r2SCAN gives In2BiSe (space group R-3m) a ΔE_f of -0.23 eV per atom.

MACE-MPA-0 (machine-learned potential) gives Be3N2 (space group P63/mmc) a ΔE_f of -1.09 eV per atom. Measurements on it find a formation enthalpy of -136.5 kcal/mol (β, hexagonal, 298 K).

rSCAN gives Ga2Al2Te5S (space group Cm) (remark: doubtful: it includes the strain energy of another functional's geometry) a ΔE_f of -0.50 eV per atom.

r2SCAN+D3(BJ)-ATM gives ScSbS3 (space group R3c) (remark: doubtful: it includes the strain energy of another functional's geometry) a ΔE_f of -1.27 eV per atom.

PBEsol gives SnIn4Sb (space group P4mm) a ΔE_f of 0.03 eV per atom.

PET-MAD-S 1.6 (machine-learned potential) gives WBaF6 (space group P312) a ΔE_f of -3.11 eV per atom.

r2SCAN+rVV10 gives SnGeTe3 (space group P-31m) a ΔE_f of -0.16 eV per atom.

LDA gives PtNi2Al3 (space group P4/mmm) a ΔE_f of -0.79 eV per atom.

LDA gives Ag3Cu2 (space group Immm) a ΔE_f of 0.11 eV per atom.

MS-B86bl gives PtAl3 (space group P63/mmc) a ΔE_f of -0.55 eV per atom.

BEEF-vdW gives Ru2Ni2LaBaGe4 (space group C222) a ΔE_f of -0.50 eV per atom.

HSE06 predicts that ZrHf2Ca3O9 (space group Cmmm) has a ΔE_f of -3.28 eV per atom.

r2SCAN predicts that ZnCdSrSi2 (space group I-4m2) has a ΔE_f of -0.28 eV per atom.

LDA gives Ga2In3P3Sb2 (space group R3m) (remark: doubtful: it includes the strain energy of another functional's geometry) a ΔE_f of -0.10 eV per atom.

rev-vdW-DF2 predicts that Hf3NbRh2 (space group P4/mmm) has a ΔE_f of -0.60 eV per atom.

PET-OMat-S (machine-learned potential) gives V3Pt5 (space group Amm2) a ΔE_f of -0.50 eV per atom.

mBEEF gives LaCoO3 (space group R-3c) (remark: doubtful: it includes the strain energy of another functional's geometry) a ΔE_f of -2.62 eV per atom. Experiment gives it a formation enthalpy of -1232 kJ/mol (powder, 298.15 K, acid solution calorimetry).

r2SCAN predicts that RuB (ruthenium monoboride) (space group P63/mmc) has a ΔE_f of -0.18 eV per atom.

vdW-DF2 predicts that Ag2SrSe2 (space group P-3m1) has a ΔE_f of -0.94 eV per atom.

MS1 gives HfSi5C4Ge2 (space group P3m1) a ΔE_f of 0.20 eV per atom.

HSE06+D3(BJ) predicts that MoNbSSe3 (space group P3m1) has a ΔE_f of -0.90 eV per atom.

r2SCAN predicts that SnTi2PbO6 (space group Amm2) has a ΔE_f of -2.52 eV per atom.

AM05 gives Ag4CuNCl2 (space group Immm) a ΔE_f of 0.10 eV per atom.

r2SCAN predicts that Al4P3As (space group Amm2) has a ΔE_f of -0.71 eV per atom.